## Al (aluminum) (Im3̄m)
r2SCAN+rVV10 results
formation energy: 0.11 eV/atom

## Mn₃WN₄ (P4̄3m)
r2SCAN results
formation energy: -0.63 eV/atom

## Hg₂ZnS₃ (P2₁2₁2₁)
r2SCAN+rVV10 results
formation energy: -0.38 eV/atom

## Zr9C (P6322)
r2SCAN results
formation energy: -0.17 eV/atom

## CuAl₂O₄ (copper aluminate) (P4₂/mcm)
r2SCAN+U results
formation energy: -2.49 eV/atom
experiment: CuAl2O4 (Fd-3m): formation enthalpy -1824 kJ/mol (powder, DSC of the reaction with CO)

## ZnCr₂ZrSe₆ (Pmc2₁)
r2SCAN+rVV10 results
formation energy: -1.06 eV/atom

## BaGeO₂(SO₄) (P1̄)
r2SCAN results
formation energy: -2.16 eV/atom

## Cu6InP3 (Pmm2)
r2SCAN+rVV10 results
formation energy: -0.11 eV/atom

## GeW₂O₇ (P1̄)
r2SCAN+U+rVV10 results
formation energy: -2.00 eV/atom

## Ba₃Fe₂Sc₂Ge₂O₅ (I4/mmm)
r2SCAN results
formation energy: -2.31 eV/atom

## Mg₂NiP₂ (Cmmm)
r2SCAN+rVV10 results
formation energy: -0.47 eV/atom

## TiMnGe (P6̄2m)
r2SCAN results
formation energy: -0.58 eV/atom

## MgNb₂Si (Fmm2)
r2SCAN results
formation energy: -0.43 eV/atom

## Pt₃P₄ (R3̄m)
r2SCAN+rVV10 results
formation energy: -0.38 eV/atom

## GeIrO₄ (Cmmm)
r2SCAN results
formation energy: -1.28 eV/atom

## AlSi₃N₅ (P2₁)
r2SCAN results
formation energy: -1.27 eV/atom

## Ta₄MnFe (P4/mmm)
r2SCAN results
formation energy: -0.05 eV/atom

## InGaSe (C2/m)
r2SCAN+rVV10 results
formation energy: -0.33 eV/atom

## Ta₃WMoB₅O₂₀ (I4₁md)
HSE06 results
formation energy: -2.52 eV/atom

## TiCu₃Au₂ (C2/m)
r2SCAN results
formation energy: -0.21 eV/atom

## W₂S₃ (P2₁/m), non-spin-polarized
r2SCAN+rVV10 results
formation energy: -0.62 eV/atom

## ScTeI7 (P-1)
r2SCAN+rVV10 results
formation energy: -0.70 eV/atom

## Hf₃TiN₅ (C2/m)
r2SCAN results
formation energy: -1.75 eV/atom

## Ag₂Ir₂O₅ (P2/m)
r2SCAN results
formation energy: -0.66 eV/atom